1. In8Co2CaSr in Pmm2: r2SCAN DOS within ~0.4 eV of E_F 0.386 states/eV per atom
2. CoBa2F6 in I4/mmm: r2SCAN lattice parameter a 4.113 Å, c lattice constant 15.90 Å, density ρ 5.527 g/cm³, average nearest-neighbor distance ⟨d_NN⟩ 2.259 Å
3. Ni2CoRu5 in I4/mmm: PBEsol magnetic moment per atom 0.2 μB/atom
4. RhSc2Mg in P4/mmm: HSE06 calculated bandgap 0.0 eV
5. SnAgMn2S4 in I-4: PBEsol+DMFT largest local d moment surviving at long times in the paramagnet 4.372 μB, largest equal-time local magnetic moment of any d shell 4.428 μB
6. Fe2Np in Fd-3m: MS-B86bl (remark: doubtful) DOS within ~0.2 eV of E_F 2.072 states/eV per atom, spin polarization near E_F -75.07 %, largest single-site spin moment (m_max) 3.370 μB; vs measured: ordered moment 1.1 μB (cubic Laves phase (MgCu2 type), for Fe, neutron diffraction or Mössbauer)
7. Pd4W in R-3m: AM05 DOS within ~0.2 eV of E_F 1.171 states/eV per atom
8. In3AgAu2Y2Ca in Ima2: HISS DOS within ~0.4 eV of E_F 0.367 states/eV per atom
9. GaAlNBi in P3m1: PBEsol+D3 (remark: doubtful) mean carrier speed at the Fermi energy 8.145 10⁵ m/s
10. RhV2S4Se2 in P3m1: rev-vdW-DF2 formation energy from the elements -0.7 eV per atom
11. C2H6N10S2 in P-1: rVV10 direction-averaged hole mass m_h (harmonic mean) 1.533 m0, G_VRH 8.30 GPa, E_VRH 22.37 GPa, Voigt-Reuss-Hill Poisson ratio ν_VRH 0.347
12. BiAgCa in P63mc, at 4 gigapascals: LDA cell volume per atom 23 Å³/atom
13. NbBi2LiO6 in R3, ordered R3 structure with 71% unlike-atom pairs: PBEsol (remark: doubtful: a label or description may not fit the structure that was computed) median ħω of optical transitions 5.753 eV
14. silica (SiO2) in P6322, -3% [1-100] uniaxial strain, lateral dimensions fixed: HSE06 (remark: doubtful) direction-averaged hole mass m_h (harmonic mean) 1.852 m0
15. BaEr2PdO5 in Immm: r2SCAN (remark: doubtful) cell volume per atom 14 Å³/atom
16. FeRhPd2 in P4/mmm, on the lattice of FeRhNi2: WC magnetic moment per atom 1.0 μB/atom
17. AlAg3F8 in C222, +2% [100] uniaxial strain: PBEsol DOS within ~0.4 eV of E_F 0.509 states/eV per atom, E_strain 0.254 meV/atom, uniaxial stress σ (positive in tension) 0.534 GPa
18. NbTaO5 in Pmc21: WC (remark: doubtful: it includes the strain energy of another functional's geometry) formation energy from the elements -2.7 eV per atom
19. tetradymite-type Bi2Te2Se in R-3m, -1.5% [1-100] uniaxial strain: DD-r2SCANH calculated bandgap 0.7 eV; vs measured: unstrained Bi2Te2Se (kawazulite, rhombohedral tetradymite-type, R-3m): band gap 0.3 eV (single crystal, 295 K, infrared reflectance with Kramers-Kronig analysis)
20. Al5IrNiCo2Ru in Amm2: MACE-MPA-0 (machine-learned potential) bulk modulus B 200 GPa
21. Co7Fe in Pmmm: PBEsol+DMFT largest local d moment surviving at long times in the paramagnet 1.931 μB, largest equal-time local magnetic moment of any d shell 2.458 μB
22. SnCd3STe3 in P3m1, +0.8% biaxial strain in the (11-20) plane: HSE06 lattice parameter a 4.740 Å, c lattice constant 14.22 Å, density ρ 5.268 g/cm³, average nearest-neighbor distance ⟨d_NN⟩ 2.774 Å, shortest S–X distance (X in the first shell) 2.563 Å, first-shell S bond distance (max.) 2.741 Å
23. Hg2Ca3As4 in C2/m, with the lattice vectors of Ca3Zn2As4: PBEsol DOS within ~0.2 eV of E_F 0.154 states/eV per atom, G_VRH 34.53 GPa, E_VRH 88.56 GPa, Voigt-Reuss-Hill Poisson ratio ν_VRH 0.282, polycrystalline longitudinal sound velocity 4.018 km s⁻¹, isotropic aggregate V_S 2.213 km s⁻¹
24. BiSr2I in Imma: r2SCAN+D4+SOC (remark: doubtful: it includes the strain energy of another functional's geometry) ΔE relative to the R-3m configuration 30.45 meV/atom